orthorhombic iron nickel boride FeNiB$_{2}$ in Pmn2$_{1}$, #31, (100) facet, 6.1 Å thin film | DFT (r2SCAN) (remark: doubtful) | work function: 5.13 eV
monoclinic ordered RuGe$_{0.5}$Si$_{0.5}$ in P2$_{1}$, #4, (100) facet, 9.5 Å thin film | DFT (PBEsol) | work function: 4.67 eV
trigonal magnesium copper zinc oxide MgCuZnO$_{3}$ in P3m1, #156, (11$\bar{2}$0) facet, 8.0 Å thin film | DFT (PBEsol) | work function: 4.91 eV
gamma-CuTi in P4/nmm, #129, (001) facet, 17.5 Å thin film | DFT (LDA) | work function: 4.31 eV
NiBi2 in C2/m, (001) surface, 5.5 Å film | DFT (LDA) | work function: 4.23 eV
lithium silver germanide LiAg$_{2}$Ge, (110) surface slab, with a thickness of about 9 Å | DFT (PBE) | work function: 4.20 eV
ZrB$_{2}$ (zirconium diboride), (11$\bar{2}$0) surface slab, about 8 Å thick, with scandium in place of the outermost zirconium | DFT (PBEsol) | work function: 3.75 eV
monoclinic Mo-Ag compound Mo$_{3}$Ag$_{2}$ in C2/m, #12, (100) facet, 6.8 Å thin film | DFT (LDA) | work function: 4.67 eV
trigonal SnSTe in P3m1, #156, freestanding sheet, thickness of 2 layers | r²SCAN+D3(BJ) | work function: 5.69 eV
Li$_{2}$VO$_{2}$F (lithium vanadium oxyfluoride), (100) surface slab, ~9 Å thick, indexed on the ordered crystal's axes, outermost V replaced by Mn | DFT (LDA) | work function: 4.36 eV
Pt2Mo-type Ni$_{2}$V, (001) facet, 11.1 Å thin film | DFT (LDA) | work function: 5.26 eV
monoclinic TiGeSi in C2/c, #15, (001) facet, 10.9 Å thin film | DFT (r2SCAN) | work function: 3.98 eV
tetragonal ZrS (zirconium monosulfide) in P4/nmm, #129, (001) facet, 5.4 Å thin film | DFT (PBEsol) | work function: 3.31 eV
tetragonal lead ruthenium oxide PbRuO$_{4}$ in P$\bar{4}$2$_{1}$m, #113, (100) facet, 7.1 Å thin film | DFT (PBEsol) | work function: 5.32 eV
orthorhombic cobalt nickel boride CoNiB$_{2}$ in Pmn2$_{1}$, #31, (100) facet, 8.9 Å thin film | DFT (PBEsol) | work function: 5.36 eV
Ag, (0001) film, about 7 Å thick, with Cu for the outermost Ag | DFT (PBEsol) | work function: 4.63 eV
cubic LaB$_{6}$ (lanthanum hexaboride) in Pm$\bar{3}$m, #221, (110) facet, 11.7 Å thin film | DFT (r2SCAN) | work function: 4.97 eV; vs observed: work function 2.65 eV (single crystal, (110) face, 300 K, field-emission retarding potential)
Y$_{2}$BNBr$_{2}$, P at the N position in a sheet, 1 in every 4 substituted | vdW-DF-cx (remark: doubtful) | work function: 4.43 eV
HfTi2C3 in P-3m1, (10-10) surface, 5.5 Å film | DFT (PBE) | work function: 4.18 eV
tetragonal lanthanum ruthenium phosphide LaRu$_{2}$P$_{2}$ in I4/mmm, #139, (101) facet, 3.8 Å thin film | DFT (PBEsol) | work function: 4.46 eV
Hf-Sn compound HfSn$_{2}$, (0001) surface slab, about 13 Å thick, with silicon in place of the outermost tin | DFT (PBE) | work function: 3.77 eV
rock-salt zirconium mononitride, (001) facet, 11.4 Å thin film | DFT (PBE) | work function: 2.36 eV; vs observed: ZrN (Fm-3m): work function 3.9 eV
hexagonal Zr-Ni-Al compound ZrNiAl in P$\bar{6}$2m, #189, (10$\bar{1}$0) facet, 11.9 Å thin film | DFT (PBE) | work function: 3.70 eV
La2Cu2Cd in Cmmm, (100) surface, 8.7 Å film | DFT (PBE) | work function: 3.16 eV
Pt2Si3 in P63/mmc, (0001) surface, 12.1 Å film | DFT (PBE) | work function: 4.34 eV
PtIr in R-3m, (11-20) surface, 5.5 Å film | DFT (PBEsol) | work function: 5.37 eV
rhombohedral vanadium aluminum oxide VAlO$_{3}$ in R$\bar{3}$, #148, (0001) facet, 18.2 Å thin film | DFT (PBE) | work function: 3.10 eV
cubic Au (gold) in Im$\bar{3}$m, #229, (111) facet, 12.4 Å thin film | PBE+D3(BJ) | work function: 4.86 eV; vs observed: Au (Fm-3m): work function 5.31 eV ((111) face)
orthorhombic ordered NiGe$_{0.5}$Si$_{0.5}$ in Pmm2, #25, (110) facet, 9.0 Å thin film | DFT (LDA) | work function: 4.78 eV
TiIrSi2 in Pmn21, (100) surface, 5.9 Å film | DFT (r2SCAN) | work function: 4.68 eV
TiSi2-type titanium digermanide, (100) facet, 5.1 Å thin film | PW91 | work function: 4.65 eV
trigonal strontium aluminum silicide SrAl$_{2}$Si$_{2}$ in P$\bar{3}$m1, #164, (10$\bar{1}$1) facet, 13.1 Å thin film | DFT (PBE) | work function: 4.12 eV